Calculated properties

chalcopyrite LiGaSe2 | r2SCAN+rVV10 | compression modulus: 42 GPa
Cs2Mo3O10 (C2/c, #15) | r2SCAN+U | compression modulus: 21 GPa
Ti3InO (Cmcm, #63) | r2SCAN+rVV10 | compression modulus: 145 GPa
Ca11Cd(O2)6F12 (P1, #1) | r²SCAN | compression modulus: 96 GPa
SrNiZn (Pnma, #62) | r²SCAN | compression modulus: 52 GPa
Hf4ZnN2 (R-3m, #166) | r2SCAN+rVV10 | compression modulus: 173 GPa
ziesite (Cu2V2O7) | r2SCAN+U+rVV10 | compression modulus: 84 GPa [lab value: bulk modulus = 53.9 GPa (single crystal, single-crystal X-ray diffraction in helium)]
Hf15Ti16CoAl16 (P-3m1, #164) | r²SCAN | compression modulus: 114 GPa
Cr23C6-type Co23B6 | r²SCAN | compression modulus: 232 GPa
KC4O3N2H4I (P21/c) | r²SCAN | compression modulus: 10 GPa
Na2CuIn2 (R-3m, #166) | r²SCAN | compression modulus: 32 GPa
Ca2GaSe4 (P21/c) | r2SCAN+rVV10 | compression modulus: 31 GPa
HfTi2C3 (Immm, #71) | r²SCAN | compression modulus: 252 GPa
Y5Ga2Sb2 (Cmce, #64) | r²SCAN | compression modulus: 66 GPa
MgFeGaO4 (P4122) | r2SCAN+U | compression modulus: 191 GPa
CuGaSeS (Cc, #9) | r²SCAN | compression modulus: 77 GPa